DFT results

Bi1 Co2 Li3 O6 [C2/m, no. 12] was studied in r2SCAN, where its largest on-site spin moment equals 2.680 μ_B.
In experiments on unstrained BaTiO3 (R3m), a = 5.654, c = 6.954 Å (diffraction). In experiments on unstrained BaTiO3 (perovskite, P4mm), the density is 6 g/cm³ (approximate). Within PBEsol, rhombohedral BaTiO3 [R3m] (+2% biaxial strain in the (0001) plane) is found to have a unit cell dimension a of 5.762 angstrom, a c of 6.904 angstrom, a volumetric mass density of 5.852 g cm⁻³, a mean nearest-neighbour distance of 2.052 angstrom, a shortest Ba nearest-neighbour distance of 2.768 angstrom and a longest Ba bond length in the first coordination shell of 2.914 angstrom.
Within PBE, Mo1 O7 Sr3 V1 [I4mm, no. 107] is found to have a formation energy from the elements of -2.63 eV atom⁻¹.
Within PW91, Cu2O [Pn-3m] is found to have a lowest zone-centre optic mode frequency (negative when imaginary) of 66.66 cm-1.
Ag2 Au1 Cd1 [Fm-3m, no. 225] was studied in vdW-DF-cx, where its near-Fermi-level density of states (DOS, window half-width ≈ 0.2 eV) equals 0.274 states/eV per atom and its mean Fermi velocity ⟨vF⟩ equals 13.64 10⁵ m/s.
Ge1 Si1 Ti1 [Fdd2, no. 43] was studied in LDA, where its unit cell dimension a equals 4.845 angstrom, its b lattice parameter equals 8.548 angstrom, its c equals 8.301 angstrom, its volumetric mass density equals 5.742 g cm⁻³, its mean nearest-neighbour distance equals 2.549 angstrom and its shortest Ge nearest-neighbour distance equals 2.553 angstrom.
Within PBEsol, Er2CuAl3 [R-3m] (+1.6% uniaxial strain along [0001]) is found to have a near-Fermi-level density of states (DOS, window half-width ≈ 0.2 eV) of 4.980 states/eV per atom, a spin polarization near the Fermi level of -89.03 % and a largest on-site spin moment of 2.458 μ_B.
Within AM05, Mn1 N1 [Fm-3m, no. 225] is found to have a computed Eg of 0.00 eV.